Computed values

Task: estimate the DSH result for C8H8OS2 in P-1, triclinic.
Answer: theoretical smallest direct gap 4.171 eV

Q: What does GW (G0W0 from HSE06) give for Cd5MgSTe5 in Pmm2, orthorhombic?
A: The theoretical smallest direct gap is 2.021 eV and the median energy of the optical transitions is 5.670 eV.

Task: estimate the revTPSS result for ordered Mo0.5W0.5N2 in P-6m2, hexagonal ((11-20) plane strained biaxially by +3%).
Answer: theoretical smallest direct gap 1.037 eV

Q: What does DSH give for BaIn2SnO6 in R-3, rhombohedral?
A: The theoretical smallest direct gap is 5.481 eV.

Q: What does SCAN give for carbon dioxide in Pnma, orthorhombic (input geometry: Pna21, No. 33)?
A: The theoretical smallest direct gap is 7.246 eV.

Task: estimate the HSE06 result for LiNiO6I in P312, trigonal.
Answer: theoretical smallest direct gap 3.202 eV and hole mass (harmonic mean over directions) 2.739 m_e

Task: estimate the DSH result for ordered Ga0.2Al0.8As in I-4m2, tetragonal.
Answer: theoretical smallest direct gap 2.353 eV

Task: estimate the r2SCAN+D3(BJ) result for γ-nitrogen (N) (under 2 GPa).
Answer: theoretical smallest direct gap 7.288 eV
In the lab, N2 (Pa-3) shows an optical gap of 8.5 eV (film, 6 K, VUV absorption).

Task: estimate the HISS result for In6AlSb7 in R3, rhombohedral.
Answer: theoretical smallest direct gap 1.000 eV and hole mass (harmonic mean over directions) 0.110 m_e

Q: What does GW (G0W0 from HSE06) give for C6H4F8N2O6 in P-1, triclinic ((100) plane strained biaxially by +0.8%)?
A: The theoretical smallest direct gap is 9.756 eV.

Task: estimate the GW (G0W0 from HSE06) result for Pb2SeTe in Pmn21.
Answer: theoretical smallest direct gap 0.994 eV
In the lab, PbSe0.5Te0.5 (alloy, Fm-3m) shows a band gap of 0.3 eV (300 K, optical gap).

Q: What does r²SCAN give for K2NaLiPbO4 in Cm?
A: The theoretical smallest direct gap is 1.668 eV.

Task: estimate the HSE06 result for MgH12TeO9 in R3, rhombohedral.
Answer: theoretical smallest direct gap 5.985 eV

Q: What does HSE06+D3(BJ) give for CH4N2O in P21212 (at 2 GPa)?
A: The theoretical smallest direct gap is 7.312 eV and the hole mass (harmonic mean over directions) is 3.299 m_e.

Q: What does DD-r2SCANH+SOC give for CaSrSTe in R3m, rhombohedral?
A: The theoretical smallest direct gap is 3.662 eV.

Q: What does GGA-PBEsol give for LiNbO3 in C2/m?
A: The theoretical smallest direct gap is 3.122 eV.
In the lab, LiNbO3 (R3c) shows a smallest direct gap of 4.0 eV (single crystal, 298 K, direct transition).